First-principles data

Compound & Symmetry & System & Functional & Remark & Result & observed \\
\hline
SnGeSb4Te8 & - & sheet & PET-OMAD-S (machine-learned potential) & - & E_f -0.12 eV/atom & - \\
Sc2O3 & C2/m & (100) surface, slab thickness = 11.3 Å & DFT (PBEsol) & - & mean nearest-neighbor separation 2.036 Å; z_max − z_min of the slab's atomic positions 9.860 Å; shortest nearest-neighbor distance 1.993 Å & - \\
RhCu3 & Pm-3m & - & DFT (PBE) & - & average volume per atom 12.7 Å3/atom & - \\
MoWSSe3 & Pmn2_1 & P substitutional on Se (site 2 of 3), P doping level: 8.33% & PBE+D3(BJ) & - & a-axis lattice constant 3.249 Å; b-axis length 12.39 Å; lattice constant c 5.626 Å; average nearest-neighbor distance at the 3-coordinate dopant site 2.419 Å; per-atom volume change ΔV/V0 -1.739 % & - \\
chalcopyrite LiGaTe2 & I-42d & - & DFT (PBE) & - & average volume per atom 30.7 Å3/atom & - \\
MoSeTe & R3m & freestanding sheet, N = 2 layers & DFT-LDA & doubtful & electron affinity (EA) 4.92 eV & - \\
CuNiO4 & Imma & (110) surface, slab thickness = 6.0 Å & DFT (PBE) & - & work function 6.49 eV & - \\
Ga3InSe4 & Cm & freestanding sheet, N = 2 layers & PBE+D3(BJ) & - & mh* (harmonic average over directions) 1.868 mₑ & - \\
SnGe5 & P3m1 & Mn substitutional on Sn, 1/4 substitution & DFT (PBE) & - & total magnetization of the cell 3.44 μB; maximum atom-resolved spin moment 3.288 μB & - \\
beta-ZrNCl & - & S substitutional on Cl, 1/8 substitution & r2SCAN+D3(BJ) & - & a-axis lattice constant 3.603 Å; lattice constant c 27.51 Å; average nearest-neighbor distance at the 6-coordinate dopant site 2.849 Å; per-atom volume change ΔV/V0 -0.240 % & - \\
SiC & Ama2 & (100) surface, slab thickness = 7.2 Å & PET-OMat-S (machine-learned potential) & - & E_surf 0.40 J/m^2 & SiC (hexagonal, P63mc): mean surface energy = 3 J/m² \\
4H-SnS2 & P6_3mc & freestanding sheet, N = 4 layers & hybrid DFT (HSE06) & - & computed band-gap energy 2.22 eV & bulk SnS2 (4-layer polytype, P63mc): band gap = 2.22 eV (optical absorption) \\
IrTiSi2 & Pmn2_1 & - & DFT (PBE) & - & near-Fermi-level density of states (DOS, window half-width ≈ 0.2 eV) 0.517 states/eV per atom & - \\
Sn2GeSiO8 & Imm2 & Sb substitutional on Sn (site 1 of 2), 1/8 substitution & DFT (PBEsol) & doubtful & substitution energy E_sub 1.85 eV & - \\
TaAsP & C2/m & (100) surface, slab thickness = 4.0 Å & DFT (PBEsol) & - & E_surf 1.35 J/m^2 & - \\
Se & P3_121 & substitutional Sb, Sb doping level: 3.7% & PBE+D3(BJ) & - & a-axis lattice constant 4.054 Å; lattice constant c 5.143 Å; average nearest-neighbor distance at the 2-coordinate dopant site 2.662 Å; per-atom volume change ΔV/V0 -0.167 % & - \\